{"formula": "ZnGeTeO6", "sg": "P312", "xc": "DFT-r2SCAN", "calculated band-gap energy [eV]": 2.53}
{"formula": "SrAl2O(BO3)2", "sg": "P312", "xc": "DFT-HSE06", "calculated band-gap energy [eV]": 6.40}
{"formula": "Sb8O8BrCl3F4", "sg": "P1", "xc": "DFT-HSE06", "calculated band-gap energy [eV]": 3.89}
{"formula": "SnGeTe2", "sg": "Fd-3m", "xc": "HSE06 with spin-orbit coupling", "calculated band-gap energy [eV]": 0.18}
{"formula": "yttrium oxide fluoride", "sg": "C2/c", "case": "start: r²SCAN", "measured": "YOF (R-3m): band gap 7.2 eV (powder)", "xc": "GW (G0W0@r²SCAN)", "calculated band-gap energy [eV]": 7.54}
{"formula": "Nd2Ge2O7", "sg": "Fd-3m", "xc": "DFT-HSE06", "remark": "4f levels left out", "calculated band-gap energy [eV]": 4.32}
{"formula": "sodium cuprate(III)", "sg": "C2/m", "xc": "DFT-HSE06", "calculated band-gap energy [eV]": 2.51}
{"formula": "2H-molybdenum(IV) telluride", "measured": "band gap 1.0 eV (2H, indirect, bulk)", "xc": "HSE06 with spin-orbit coupling", "calculated band-gap energy [eV]": 1.17}
{"formula": "SnTi2BaO6", "sg": "R3m", "xc": "DFT-HSE06", "calculated band-gap energy [eV]": 2.66}
{"formula": "CsSi8H", "sg": "P21/m", "xc": "DFT-HSE06", "calculated band-gap energy [eV]": 0.92}
{"formula": "HfN2", "sg": "Pa-3", "xc": "DFT-HSE06", "calculated band-gap energy [eV]": 2.37}
{"formula": "Sn2ZnCdGeTe5", "sg": "R3m", "xc": "r²SCANh", "calculated band-gap energy [eV]": 1.16}
{"formula": "CdSn4Te5", "sg": "P3m1", "xc": "r²SCAN+rVV10", "calculated band-gap energy [eV]": 0.70}
{"formula": "RhCsTe2", "sg": "P6_3/mmc", "xc": "DFT-HSE06", "calculated band-gap energy [eV]": 1.13}
{"formula": "CaPt3O6", "sg": "Cmmm", "xc": "DFT-HSE06", "calculated band-gap energy [eV]": 1.11}
{"formula": "LaSbTe3", "sg": "R3m", "xc": "DFT-HSE06", "calculated band-gap energy [eV]": 0.97}
{"formula": "BaMn2As2", "sg": "I4/mmm", "measured": "band gap 0.86 eV (single crystal, infrared transmission)", "xc": "DFT-HSE06", "calculated band-gap energy [eV]": 1.05}
{"formula": "Sb2O3", "sg": "P212121", "measured": "Sb2O3 (phase not stated): band gap 4.2 eV", "xc": "DFT-HSE06", "calculated band-gap energy [eV]": 3.55}
{"formula": "Li3O2F", "sg": "R-3c", "xc": "rev-vdW-DF2", "calculated band-gap energy [eV]": 3.33}
{"formula": "CsAl2TaO6", "sg": "I41/a", "xc": "DFT-HSE06", "calculated band-gap energy [eV]": 5.44}
{"formula": "WMgYLiN4", "sg": "Pc", "xc": "DFT-HSE06", "calculated band-gap energy [eV]": 4.15}
{"formula": "Li2Nb5Pd", "sg": "P4/nmm", "xc": "DFT-r2SCAN", "calculated band-gap energy [eV]": 0.00}
{"formula": "hexagonal perovskite rubidium magnesium hydride", "xc": "DFT-HSE06", "calculated band-gap energy [eV]": 3.64}
{"formula": "NbTiBaTlO6", "sg": "R3m", "xc": "DFT-HSE06", "calculated band-gap energy [eV]": 2.27}
{"formula": "Au3Pt9Zr9Y3Sb14As2", "sg": "R3", "xc": "DFT-r2SCAN", "calculated band-gap energy [eV]": 0.89}
{"formula": "TlBaLaSi3O9", "sg": "P-1", "xc": "DFT-HSE06", "calculated band-gap energy [eV]": 4.94}
{"formula": "2H-molybdenum(IV) selenide", "measured": "band gap 1.1 eV (layer-type)", "xc": "HSE06 with spin-orbit coupling", "calculated band-gap energy [eV]": 1.34}
{"formula": "Mo4Tl2O13", "sg": "P6_3", "xc": "r²SCANh", "calculated band-gap energy [eV]": 2.82}
{"formula": "CsK2P", "sg": "Fm-3m", "xc": "DFT-HSE06", "calculated band-gap energy [eV]": 2.08}
{"formula": "Sr3SnI2", "sg": "Fddd", "xc": "DFT-HSE06", "calculated band-gap energy [eV]": 0.78}
{"formula": "RhNa9Si6O18", "sg": "R3c", "xc": "DFT-HSE06", "calculated band-gap energy [eV]": 4.45}
{"formula": "Sn2PbGeTe4", "sg": "Cm", "xc": "r²SCAN+rVV10", "calculated band-gap energy [eV]": 0.36}